DFT results

3R-silver gallate was studied in SevenNet-l3i5 (machine-learned potential), where its volume per atom equals 13 Å³ per atom. Measurements on AgGaO2 (Pna21) find a volume of 13.59 Å³/atom (293 K, diffraction).
Within MACE-MPA-0 (machine-learned potential), orthorhombic Rb6O2ClBr (Cmmm, orthorhombic) is found to have a volume per atom of 33 Å³ per atom.
Within HSE06+D3, rhombohedral GeBr3 (R-3, rhombohedral) is found to have a volume per atom of 39 Å³ per atom.
tetragonal Nb2Ni2In (P4/mbm, tetragonal) was studied in MACE-MPA-0 (machine-learned potential), where its volume per atom equals 16 Å³ per atom.
Within r2SCAN, Pb5ZnSe6 (C2/m) is found to have a volume per atom of 28 Å³ per atom.
Within LDA, tetragonal Zr2WAg (P4/mmm, tetragonal) is found to have a volume per atom of 18 Å³ per atom.
Bi2Sb2STe5 (R3m) (+1% uniaxial strain along [11-20]) was studied in PET-OMat-S+D3(BJ) (machine-learned potential), where its volume per atom equals 31 Å³ per atom.
Within MACE-MPA-0 (machine-learned potential), Ag2AuCu5 (Cmmm) is found to have a volume per atom of 14 Å³ per atom.
orthorhombic Nb2CoSi3 (Cmmm, orthorhombic) was studied in r2SCAN, where its volume per atom equals 14 Å³ per atom.
trigonal Pb3S2Te (P-3m1, trigonal) was studied in rSCAN, where its volume per atom equals 29 Å³ per atom.
Within r2SCAN+rVV10, C6H3Cl3 (C2/c) (at 4 GPa) is found to have a volume per atom of 12 Å³ per atom.
monoclinic Ba2Pd2SeS3 (C2, monoclinic) was studied in MACE-MPA-0+D3(BJ) (machine-learned potential), where its volume per atom equals 25 Å³ per atom.